Simulation summary

hexagonal NiSe (P63/mmc), (10-10) surface, 9.5 Å film by LDA (remark: doubtful: it includes the strain energy of another functional's geometry) => surface energy 0.97 J/m2
monoclinic W₃S₅Te (Cm, #8), 2D sheet, 1 monolayer by PBE+D3(BJ) => mean distance to the nearest neighbour 2.441 Å, height between the outermost atoms 3.587 Å, lattice constant a 3.218 Å, lattice constant b 16.61 Å
trigonal hafnium zirconium sulfide Hf₂ZrS₆ (P-3m1, #164), neutral Hf vacancy (V_Hf), 36-atom simulation cell, with respect to the elemental phases by vdW-DF-cx (remark: doubtful: it includes the strain energy of another functional's geometry) => defect formation energy 9.10 eV
As2Se3 (R-3m), sheet, 1 layer by LDA (remark: doubtful: the k-points may have missed a band edge, or a crossing of bands) => calculated smallest direct gap 1.140 eV; vs measured: bulk As2Se3 (phase not stated): smallest direct gap 2.2 eV (single crystal, optical absorption and photoconduction)
claudetite (arsenious oxide), 2D sheet, 2-layer by r²SCAN+rVV10 => calculated smallest direct gap 4.565 eV; vs measured: bulk As2O3 (monoclinic, P21/c): band gap 4.0 eV
zirconium tin sulfide ZrSn₂S₆, 2D sheet by WC (remark: doubtful: it includes the strain energy of another functional's geometry) => energy of formation -0.78 eV/atom
monoclinic scandium aluminum gallium nitride ScAl₄GaN₆ (Cm, #8) by GGA-PBEsol => mean distance from Sc to its 6 nearest neighbours 2.144 Å, mean distance from Al to its 6 nearest neighbours 2.066 Å
rhombohedral Zn₃NiTiSiO₈ (R3m, #160) by GGA-PBEsol => net moment 0.14 μB/atom
BiSbSe₂Te, Cl-on-Te substitution (Cl_Te) in a sheet, 1/7 substitution by r²SCAN => work function 4.68 eV
trigonal hafnium molybdenum carbide HfMoC(11-20) (P3m1, #156), t_film = 6.3 Å by GGA-PBEsol (remark: doubtful: it includes the strain energy of another functional's geometry) => surface energy 3.01 J/m2
rhombohedral ordered ZnS₀.₅Te₀.₅ (R3m, #160), Se-on-S substitution (Se_S), 1/7 substitution by GGA-PBE => substitution energy 0.02 eV
rhombohedral tantalum disulphide (R-3m, #166), 2D sheet, 3-layer by LDA+SOC => work function 5.38 eV; vs measured: TaS2 (P63/mmc): work function 5.6 eV
Si4GeC3 (P-43m) by GGA-PBE (remark: doubtful) => density of states within about 0.4 eV of the Fermi level 0.125 states/eV per atom
LiAg3C2O6 (P1) by GGA-PBEsol => mean electron mass 0.96 m_e
palladium by r²SCAN (remark: doubtful) => density of states within about 0.4 eV of the Fermi level 1.542 states/eV per atom
monoclinic PtNi₃Ge₂Si₂ (Pm, #6), Cu-on-Ni substitution (Cu_Ni) (site 6 of 6), 16.7% Cu substitution by GGA-PBEsol => lattice constant a 5.269 Å, lattice constant b 3.503 Å, lattice constant c 11.67 Å, mean distance from the doped site to its 10 nearest neighbours 2.637 Å, change in volume per atom 1.442 %
PbSnSe₂Te, 2D sheet by GGA-PBE (remark: doubtful) => work function 5.36 eV
Al2SnO5 (Cmcm) by LDA => energy of formation -2.77 eV/atom
PtCdPb (F-43m), (110) surface, 11.5 Å film by GGA-PBEsol => density of states within about 0.2 eV of the Fermi level 0.511 states/eV per atom
t-hafnium(IV) oxide(100), t_film = 3.6 Å by HSE06@PBE => calculated band gap 5.71 eV; vs measured: bulk HfO2 (monoclinic, P21/c): band gap 5.7 eV
cubic intermetallic ZrTi₃Pd₄Sn₄ (P-43m, #215) by r²SCAN => energy of formation -0.69 eV/atom
GeSiO4 (Cmmm), Al substituting for Si, 1 in 4 by GGA-PBE => calculated widest gap near the Fermi level 3.133 eV, calculated gap between filled and empty levels 0.000 eV
Nb (Im-3m), (110) surface, 18.5 Å film by MEAM (force field) => surface energy 2.27 J/m2; vs measured: Nb (Im-3m): mean surface energy 2.21 J/m² (at melting point, in vacuum, zero creep)
orthorhombic ordered Sr₀.₇₅Ca₀.₂₅Si₂ (C222, #21) by GGA-PBE => calculated band gap 0.00 eV